Computed values

[LDA] Al2YLuO6 in No. 123: volume per atom = 9.6 Å^3/atom
[HSE06] Sc3YAl2O9 in No. 156: calculated lowest direct bandgap = 4.695 eV
[PBEsol] MgBa2Cl4I2 in No. 139, at 1 gigapascals: volume per atom = 34.7 Å^3/atom
[PET-OMat-S (machine-learned potential)] VHfSi2 in No. 166: heat of formation = -0.34 eV per atom
[PBEsol] ZrGeO4 in C2/m: heat of formation = -2.52 eV per atom
[SevenNet-l3i5 (machine-learned potential)] Fe3Sb in Pm-3m: longitudinal wave velocity of the polycrystalline aggregate = 4.558 km/s, S-wave velocity of the polycrystalline material = 2.055 km/s, ΘD (elastic) = 288.9 K
[PBEsol] CdHgZn2Se4 in P3m1: heat of formation = -0.49 eV per atom
[PBE] SnCuNi2 in No. 40, (001) biaxial strain, ε = +2.4%: electronic density of states near the Fermi level (within about 0.2 eV) = 0.614 states/eV per atom
[r2SCAN] Cr2As in No. 129, (001) biaxial strain, ε = -1% (remark: doubtful): electronic density of states near the Fermi level (within about 0.4 eV) = 0.752 states/eV per atom, maximum local spin moment = 2.251 μB; vs measured: unstrained Cr2As (P4/nmm): ordered moment 1.2 μB (for Cr, 77 K, Cr II site)
[r2SCAN] cubic spinel germanium(IV) nitride: GH = 181.9 GPa, modulus of elasticity (Hill average) = 438.3 GPa, second-order elastic constant C11 = 404.2 GPa, second-order elastic constant C12 = 168.7 GPa, second-order elastic constant C44 = 243.5 GPa; vs measured: shear modulus 141 GPa (γ, spinel, nanoindentation)
[PBE] TaNb5C2N4 in C2/m, +1.6% biaxial strain in the (010) plane, other dimensions held: electronic density of states near the Fermi level (within about 0.4 eV) = 0.391 states/eV per atom, energy relative to the unstrained structure = 11.41 meV atom⁻¹, average in-plane stress (tensile positive) = 10.23 GPa
[PBEsol] TaZrGe2 in No. 47: electronic density of states near the Fermi level (within about 0.2 eV) = 0.519 states/eV per atom, average Fermi velocity = 5.767 10⁵ m/s
[PBEsol] SnPbBa2O6 in No. 225: GH = 79.62 GPa, modulus of elasticity (Hill average) = 198.2 GPa, second-order elastic constant C11 = 252.1 GPa, second-order elastic constant C12 = 68.29 GPa, second-order elastic constant C44 = 72.33 GPa, Poisson's ratio (Voigt–Reuss–Hill average) = 0.245
[PBEsol] InGaAlP3 in C2221: volume per atom = 21.9 Å^3/atom
[PBEsol] SnTi2SrO6 in No. 225: crystal density = 5.600 g/cm³, mean nearest-neighbour (NN) spacing = 2.108 Å, length of lattice vector a = 7.787 Å, avg. NN distance at the Sr site (12 neighbors) = 2.753 Å
[PBE] Co3Ir in No. 36: distance from Co to its farthest first-shell neighbor = 2.602 Å
[LDA] Pb6S5Se in No. 12: volume per atom = 24.9 Å^3/atom
[PBE] PbGeSi4N8 in No. 216: hole effective mass (harmonic mean over directions) = 0.827 m_e
[PBE] GaInO3 in No. 8, (100) biaxial strain, ε = -3%: distance from Ga to its farthest first-shell neighbor = 2.184 Å, ε⊥ (normal to the (100) plane) = 5.557 %
[PET-MAD-S 1.6 (machine-learned potential)] hafnium mononitride in No. 194, input structure in space group P63/mmc: heat of formation = -1.90 eV per atom; vs measured: HfN (cubic, Fm-3m): formation enthalpy -88.24 kcal/mol
[r2SCAN+D3(BJ)] phosphorus tribromide in No. 173, (0001) biaxial strain, ε = -0.5%: volume per atom = 33.2 Å^3/atom
[MACE-MPA-0 (machine-learned potential)] Ru2Zr2AsP in No. 174 (remark: without LO-TO splitting): highest phonon wavenumber at q = 0 (without LO–TO splitting) = 318 cm⁻¹
[PET-OMat-S+D3(BJ) (machine-learned potential)] tetradymite-type Sb2SeTe2, (0001) biaxial strain, ε = -1.6%: volume per atom = 29.5 Å^3/atom; vs measured: unstrained Sb2SeTe2 (R-3m): volume 30.32 Å³/atom (302 K, diffraction)
[PBE] Ga4P2AsSb in No. 6, at the lattice parameters of In4P2AsSb: mean nearest-neighbour (NN) spacing = 2.600 Å, avg. NN distance at the Ga site (4 neighbors) = 2.682 Å